LiYS2 [R-3m, no. 166], P substituting for S | the study of a defect (r²SCAN+rVV10, against HSE06's band edges) | defect formation energy at mid-gap under the most favorable growth conditions: 1.40 eV
AgCuIn2Te2Se2 [C2, no. 5] | r²SCAN+rVV10 | elastic shear modulus: 17 GPa | Young's modulus: 46 GPa
InAlCl4 [I41/a] | derived from HSE06, and from the study of self-trapping (r²SCAN, with the carrier's self-interaction removed), with any spin-orbit correction | theoretical band gap (including any spin-orbit correction) minus the self-trapped hole level depth: 2.42 eV
BaAg2GeSeS3 [Cm], (001) surface | r2SCAN (remark: may be polar) | surface energy γ: 0.66 J m⁻²
Mg2Ta2Mo3N8 [Cmcm, no. 63] | r2SCAN | atomic volume: 10.3 Å^3/atom
Mn10RhPd33I2 [Amm2, no. 38], (001) surface | r2SCAN | surface energy γ: 0.07 J m⁻²
KY2AuO4 [P-3m1, no. 164] | r2SCAN | lightest principal electron mass: 0.47 mₑ | electron effective mass in the heaviest direction: 1.36 mₑ | CB to CB+1 separation ΔE at the CBM k-point: 0.99 eV | smallest splitting between the lowest and next conduction bands near the conduction band minimum: 0.62 eV | splitting between the spin-up and spin-down conduction band minima: 0.00 eV | hole effective mass in the lightest direction: 0.76 mₑ
Li3Zn4NbS8 [P-4, no. 81], (110) surface | r2SCAN (remark: may be polar) | surface energy γ: 0.58 J m⁻²
ordered TiGa0.5Al0.5 [P4/mmm, no. 123], slab: large | r2SCAN (remark: −2.26 eV on another face) | OH adsorption energy using the regularized-restored SCAN (r²SCAN) functional: -1.39 eV
KSnCl3 [Pna21], (012) surface | r²SCAN+rVV10 | surface energy γ: 0.21 J m⁻²
Mn2Co5Ir9 [P-6m2, no. 187] | r2SCAN | elastic shear modulus: 128 GPa | Young's modulus: 330 GPa
Bi2NiO4 [P4/ncc, no. 130] | r2SCAN | atomic volume: 14.6 Å^3/atom
LiAlSi2N4 [Pc, no. 7] | r²SCAN+rVV10 | elastic shear modulus: 132 GPa | Young's modulus: 321 GPa
Lu6Y4Te15 [R-3c, no. 167] | r²SCAN+D4 | atomic volume: 34.2 Å^3/atom
ZnSO4 [Pna2_1, no. 33] | derived from a search for surface states (r²SCAN) (remark: may differ on a face or cut of like energy) | surface-to-bulk band gap ratio (semilocal DFT): 94 %
KSc4Zr4Nb2C9F2 [R-3m, no. 166] | r2SCAN | elastic shear modulus: 102 GPa | Young's modulus: 254 GPa
ordered AgCd2InTe0.25Se3.75 [Pm, no. 6], (11-2) surface | r2SCAN | surface energy γ: 0.37 J m⁻²
Ba2CuInO3Te [P4/nmm, no. 129], (102) surface | r2SCAN | surface energy γ: 0.61 J m⁻²
ZnGaSbTe [Pmn2_1, no. 31], spin polarization neglected | r²SCAN+rVV10 | ρ: 5.64 g/cc | cohesive energy of the solid: 2.86 eV/atom
LiHfPd2 [I4/mmm, no. 139] | r2SCAN | ρ: 10.53 g/cc | decomposition energy (negative if stable): 42 meV/atom | cohesive energy of the solid: 4.64 eV/atom | electronic density of states at the Fermi level N(E_F): 0.46 per eV per atom
Ca7Zn16GeSb16 [Cm, no. 8] | HSE06 | theoretical E_gap: 0.52 eV
Bi3PdGe2O11 [Pnnn, no. 48] | r2SCAN | ρ: 8.94 g/cc | decomposition energy (negative if stable): 38 meV/atom | cohesive energy of the solid: 4.22 eV/atom | electronic density of states at the Fermi level N(E_F): 0.18 per eV per atom
Ag2CdSiS4 [P2_1/c, no. 14] | r2SCAN | atomic volume: 22.1 Å^3/atom
Y2Ga2Sb [R-3m, no. 166] | r2SCAN | magnetic moment per atom: 0.00 μ_B/atom
CuMg4O5 [C2/m, no. 12] | r²SCAN+U | site magnetic moment (max.): 0.66 μ_B | saturation magnetic polarisation J_s: 0.00 T | min(E_non-FM) − E_FM: -51 meV per magnetic atom
RbGaS2 [C2/c], Zn on Ga's site | the study of a defect (r²SCAN+rVV10, against HSE06's band edges, with one trapped carrier's self-interaction removed) | E_peak of the acceptor emission: 1.70 eV | defect formation energy at mid-gap under the most favorable growth conditions: -0.01 eV
La11AgTa4O28 [P2/m, no. 10], (12-1) surface | r2SCAN (remark: may be polar) | surface energy γ: 1.06 J m⁻²
Ag3Mg2TaO6 [P6_3/mcm, no. 193] | r2SCAN | ΔE_f: -2.02 eV/atom
SiC [R-3m, no. 166], neutral Si vacancy defect | r2SCAN | change in net spin moment caused by a single vacancy: 1.33 μ_B
Rb15Sc7Ir8O30 [C2/m] | HSE06 | theoretical lowest direct bandgap: 3.34 eV | theoretical band gap in the presence of spin-orbit coupling: 3.31 eV | ρ: 7.09 g/cc | decomposition energy (negative if stable): 81 meV/atom
MnFe2Al2 [Cmmm, no. 65] | r2SCAN | elastic shear modulus: 67 GPa | Young's modulus: 170 GPa
Li2MgSnSe4 [I-42m, no. 121] | QSGW with the vertex | quasiparticle band gap from QSGW including vertex corrections: 3.44 eV | smallest direct gap in vertex-corrected quasiparticle self-consistent GW: 3.44 eV [measured: Li2MgSnSe4 (orthorhombic diamond-like, Pmn21): band gap = 2.62 eV (powder, 300 K, UV-vis-NIR diffuse reflectance)]